DFT results

DFT-PBEsol predicts that HgCdSSe in #46 (+2% isotropic strain within the (001) plane) has an E_strain of 2.485 meV atom⁻¹ and a mean in-plane normal stress in the tension-positive convention of 0.765 GPa. DFT-PBEsol gives Mo2W2P5As3 in #8 (under 6 GPa pressure) a computed VBM–CBM gap of 0.00 eV. PBEsol+DMFT predicts that Ni3Fe4Co2 in #12 has a largest local d moment surviving at long times in the paramagnet of 1.750 Bohr magnetons and a largest instantaneous d-shell magnetic moment of 2.357 Bohr magnetons. EAM (force field) predicts that Ag3Co in #221 has a speed of sound (longitudinal, polycrystalline) of 4.304 km/s, a shear sound speed (polycrystalline) of 2.141 km/s and a Debye temperature derived from elastic moduli of 286.1 K. DFT-r2SCAN predicts that Nb4Li4SO7 in #8 (+1.5% isotropic strain within the (001) plane) has a V/N of 10.6 Å³ per atom. LDA (VWN) predicts that orthorhombic tin(II) selenide in #62 ([100], [010] shear strain component = +1.2%) has an electron effective mass m* of 0.19 m₀. As measured, unstrained Ti3NiS6 (R-3) has a volume of 16.95 Å³/atom (diffraction). PET-OMAD-S (machine-learned potential) gives Ti3NiS6 in R-3 (+3% uniaxial strain along [1-100]) a V/N of 16.3 Å³ per atom. SCAN gives Ni2CoTa in #38 (+3% isotropic strain within the (001) plane) a 589 nm reflectivity of 59.71 %, a n(589 nm) of 4.716, an extinction coefficient at 589 nm of 3.762, a n(193 nm) of 1.230 and an extinction coefficient at 193 nm of 2.470. DFT (LDA) gives LuPd5Al4 in P4/mmm (remark: doubtful) a DOS within ~0.2 eV of EF of 0.387 states/eV per atom. DD-RSH-CAM predicts that VTaP2O10 in #99 (under 4 GPa pressure) has an absorption edge at α = 10 μm⁻¹ of 4.904 eV, a 589 nm reflectivity of 10.10 %, a n(589 nm) of 1.932, an extinction coefficient at 589 nm of 0.000, a n(193 nm) of 2.200 and an extinction coefficient at 193 nm of 0.770. DFT-r2SCAN gives Ga8P7Sb in #121 a directional harmonic mean hole mass ⟨1/mh*⟩⁻¹ of 0.224 m₀. DFT-r2SCAN predicts that Ga4In3SbAs6 in #8 (-1% isotropic strain within the (001) plane) has a longest Ga bond length in the first coordination shell of 2.615 Å and a (001) out-of-plane strain of 0.573 %.